Calculated properties

[rSCAN] NbRuO4 [Cmmm]: magnetization M = 0.18 Bohr magnetons per atom
[PBE] Ti3Nb3C4 [P-3m1]: electronic density of states near the Fermi level (within about 0.2 eV) = 0.466 states/eV per atom
[r2SCAN] LiSbO3 [R-3]: calculated density = 5.184 g/cc, ⟨dNN⟩ = 1.994 Å, lattice parameter a = 5.211 Å, c-axis lattice parameter = 14.44 Å, mean distance d_avg of the 6 nearest atoms from the Sb site = 1.996 Å; vs observed: c = 14.57 Å (powder)
[PBE] V2NaS4 [P2/m], lattice fixed to that of NaCr2S4: ⟨dNN⟩ = 2.467 Å, mean distance d_avg of the 6 nearest atoms from the V site = 2.409 Å